Calculated properties

Q: What does HSE06 hybrid DFT give for TiNbGe₂As₂ [P4mm, #99]?
A: The electronic density of states near the Fermi level (within about 0.2 eV) is 0.220 states/eV per atom.

Task: estimate the HSE06 hybrid DFT result for B11 TiAg (+3.6% [100]/[001] shear strain).
Answer: electronic density of states near the Fermi level (within about 0.2 eV) 0.308 states/eV per atom, mean Fermi velocity ⟨v_F⟩ 4.215 10⁵ m/s, strain energy per atom 4.106 meV per atom and shear stress component 2.054 GPa

Q: What does r2SCAN meta-GGA give for CaAg₅In [I4̄m2, #119]?
A: The electronic density of states near the Fermi level (within about 0.2 eV) is 0.362 states/eV per atom.

Q: What does DFT (PBEsol) give for PdNiGe [P4/nmm, #129]?
A: The electronic density of states near the Fermi level (within about 0.2 eV) is 0.159 states/eV per atom, the free-carrier plasma energy averaged over all directions is 3.334 eV, the ħω_p,ab is 3.389 eV, the Drude ħω_p (c-axis component) is 3.222 eV, the direction-averaged ρλ is 27.65 10⁻¹⁶ Ω m² and the basal-plane ρλ is 25.87 10⁻¹⁶ Ω m².

Q: What does LDA (VWN) give for 3R-niobium(IV) sulfide [R3m, #160]?
A: The electronic density of states near the Fermi level (within about 0.2 eV) is 0.942 states/eV per atom and the mean Fermi velocity ⟨v_F⟩ is 2.285 10⁵ m/s.

Q: What does DFT (PBEsol) give for yttrium hypocarbide (Y₂C) [P3̄m1, #164]?
A: The electronic density of states near the Fermi level (within about 0.2 eV) is 0.992 states/eV per atom, the mean Fermi velocity ⟨v_F⟩ is 2.299 10⁵ m/s, the free-carrier plasma energy averaged over all directions is 2.873 eV, the ħω_p,ab is 3.139 eV, the Drude ħω_p (c-axis component) is 2.252 eV and the direction-averaged ρλ is 16.40 10⁻¹⁶ Ω m².

Task: estimate the r2SCAN+D3(BJ) result for CuAg [Pmmn, #59].
Answer: electronic density of states near the Fermi level (within about 0.2 eV) 0.303 states/eV per atom and mean Fermi velocity ⟨v_F⟩ 10.82 10⁵ m/s

Task: estimate the DFT-LDA result for Th₂NSbO [P3m1, #156].
Answer: electronic density of states near the Fermi level (within about 0.2 eV) 0.145 states/eV per atom

Q: What does DFT (PBEsol) give for MgCu₂Al₃ [P4/mmm, #123]?
A: The electronic density of states near the Fermi level (within about 0.2 eV) is 0.301 states/eV per atom, the polycrystalline shear modulus in the Voigt-Reuss-Hill approximation is 52.96 GPa, the E_Hill is 133.3 GPa, the elastic stiffness constant C11 is 167.4 GPa, the elastic stiffness constant C12 is 41.32 GPa and the elastic stiffness constant C13 is 64.69 GPa.

Task: estimate the DFT (PBEsol) result for Ti₅Pt₃ [P4/mmm, #123].
Answer: electronic density of states near the Fermi level (within about 0.2 eV) 1.021 states/eV per atom, polycrystalline shear modulus in the Voigt-Reuss-Hill approximation 48.71 GPa, E_Hill 134.1 GPa, elastic stiffness constant C11 213.1 GPa, elastic stiffness constant C12 185.7 GPa and elastic stiffness constant C13 148.5 GPa

Task: estimate the PBEsol+SOC result for SbRh₃ [Pm3̄m, #221] ((001) biaxial strain, ε = +2.4%).
Answer: electronic density of states near the Fermi level (within about 0.2 eV) 0.639 states/eV per atom, mean Fermi velocity ⟨v_F⟩ 3.085 10⁵ m/s, strain energy per atom 16.71 meV per atom and half-trace of the in-plane stress tensor (compression negative) 7.243 GPa

Task: estimate the r2SCAN+SOC result for Ti3Pt4 [I4/mmm] (-1.6% uniaxial strain along [100]).
Answer: electronic density of states near the Fermi level (within about 0.2 eV) 0.721 states/eV per atom

Task: estimate the r2SCAN meta-GGA result for V2Os [P-3m1].
Answer: electronic density of states near the Fermi level (within about 0.2 eV) 0.514 states/eV per atom

Task: estimate the HSE12s result for NiPdZn₂As₂ [P4̄m2, #115] (-0.75% strain applied along the [100] axis).
Answer: electronic density of states near the Fermi level (within about 0.2 eV) 0.224 states/eV per atom, strain energy per atom 0.214 meV per atom and tension-positive uniaxial stress -0.548 GPa

Task: estimate the OFR2 result for Ba₃LaC₄ [I4/mmm, #139] (fixed Ba₃LaO₄ cell) (remark: doubtful: a missing or small moment may come from starting with too little spin, or none).
Answer: electronic density of states near the Fermi level (within about 0.2 eV) 0.888 states/eV per atom

Q: What does rev-vdW-DF2 give for Rh2Sn3Ge [Fmm2]?
A: The electronic density of states near the Fermi level (within about 0.2 eV) is 0.410 states/eV per atom.

Task: estimate the HSE06 hybrid DFT result for Sr₂RuRhSi₂ [P4̄m2, #115].
Answer: electronic density of states near the Fermi level (within about 0.2 eV) 0.482 states/eV per atom

Q: What does DFT-LDA give for In₂GaTe₃ [P3̄m1, #164] ((0001) biaxial strain, ε = -2%)?
A: The electronic density of states near the Fermi level (within about 0.2 eV) is 0.391 states/eV per atom.

Q: What does MS-PBEl give for Mg₃ZrCu₄ [Im3̄m, #229]?
A: The electronic density of states near the Fermi level (within about 0.2 eV) is 0.800 states/eV per atom.

Q: What does HSE06 hybrid DFT give for CuGaGe [P4/nmm]?
A: The electronic density of states near the Fermi level (within about 0.2 eV) is 0.317 states/eV per atom.

Task: estimate the DFT (PBEsol) result for Au4Zn [I4/mmm].
Answer: electronic density of states near the Fermi level (within about 0.2 eV) 0.271 states/eV per atom, free-carrier plasma energy averaged over all directions 8.297 eV, ħω_p,ab 8.372 eV, Drude ħω_p (c-axis component) 8.146 eV, direction-averaged ρλ 8.851 10⁻¹⁶ Ω m² and basal-plane ρλ 8.475 10⁻¹⁶ Ω m²

Q: What does r2SCAN meta-GGA give for TiMoRu₂ [Cmcm, #63]?
A: The electronic density of states near the Fermi level (within about 0.2 eV) is 0.834 states/eV per atom.

Task: estimate the r2SCAN meta-GGA result for iron monoaluminide (FeAl) [Pm3̄m, #221].
Answer: electronic density of states near the Fermi level (within about 0.2 eV) 1.060 states/eV per atom, mean Fermi velocity ⟨v_F⟩ 3.125 10⁵ m/s, spin polarization near the Fermi level -82.33 % and highest spin moment of any atom 0.876 Bohr magnetons
In the lab, FeAl (Pm-3m) shows an ordered moment of 0 μB (for Fe).

Task: estimate the HSE06 hybrid DFT result for LaNiSn₂Ge [I4mm, #107].
Answer: electronic density of states near the Fermi level (within about 0.2 eV) 0.230 states/eV per atom